Th2S3-type Ti2O3 in Pnma, (001) surface, 4.1 Å film
functional: PBE
work function Φ: 3.7 eV
measured: Ti2O3 (R-3c): work function 3.9 eV (single crystal, (10-12) face, UHV cleaved)

(010) W3SiGe5 surface in Fmm2, 7.1 Å film
functional: r2SCAN
work function Φ: 4.4 eV

(0001) HfZr3 surface in P6_3/mmc, 7.6 Å film
functional: revPBE
work function Φ: 4.2 eV

MoReSe4 in Pmma, 2D slab, 2 layers
functional: PBE
work function Φ: 4.2 eV

Y3Ag2, (100) film, about 8 Å thick, with Au for the outermost Ag
functional: LDA
work function Φ: 3.6 eV

(10-10) rubidium graphite surface in P6/mmm, 17.1 Å film
functional: LDA
work function Φ: 3.3 eV

GeSe, neutral Ge vacancy in a sheet, 36-atom cell
functional: PBE
work function Φ: 4.9 eV

PtNiGe2 in Pmn21, (100) surface, 5.4 Å film
functional: PBEsol
work function Φ: 4.7 eV

(100) PdNiGe2 surface in Pmn2_1, 7.0 Å film
functional: PBE
work function Φ: 4.5 eV

(100) Ta2W surface in Fmmm, 6.4 Å film
functional: LDA
work function Φ: 3.6 eV

sudburyite (palladium monoantimonide), (11-20) surface plane, 8.2 Å film
functional: revPBE
work function Φ: 4.5 eV

(001) Ni3In2Bi2 surface in C2/m, 5.1 Å film
functional: PBEsol
work function Φ: 4.2 eV

NiTi, film with its surfaces parallel to the (010) planes, about 10 Å thick
functional: r2SCAN
work function Φ: 4.4 eV

(001) MnP-type nickel monosilicide surface in Pnma, 11.3 Å film
functional: PBE
work function Φ: 4.5 eV
measured: NiSi (Pnma): work function 4.84 eV

carbon in Fmmm, 2D slab, 3 layers
functional: r²SCAN+rVV10
work function Φ: 4.3 eV
measured: C (graphene, P63/mmc): work function 4.6 eV (monolayer)

TaNbC2, (110) film, about 11 Å thick ({100} on the underlying cubic axes), with W for the outermost Nb
functional: PW91
work function Φ: 3.8 eV

AlGa2N3 in P-3m1, (10-10) surface, 5.2 Å film
functional: PBEsol
work function Φ: 5.2 eV

(11-20) Hf2ZrCN surface in R3m, 6.5 Å film
functional: PBEsol
work function Φ: 3.4 eV

(100) FeCoSi2 surface in P2_1, 4.4 Å film
functional: HSE03
remark: doubtful
work function Φ: 4.6 eV

HfN in P63/mmc, (10-10) surface, 10.8 Å film
functional: LDA
work function Φ: 3.3 eV
measured: HfN (Fm-3m): work function 3.7 eV

(11-20) WC-type niobium(III) nitride surface, 5.9 Å film
functional: PBEsol
work function Φ: 4.1 eV
measured: NbN (phase not stated): work function 3.92 eV

(100) TiNbB2 surface in Pmn2_1, 9.3 Å film
functional: PW91
work function Φ: 3.7 eV

(111) fcc metallic silver surface, 9.6 Å film
functional: PBEsol
work function Φ: 4.6 eV
measured: work function 4.46 eV ((111) face)

TaAsO in P21/c, (010) surface, 11.3 Å film
functional: r2SCAN
work function Φ: 4.6 eV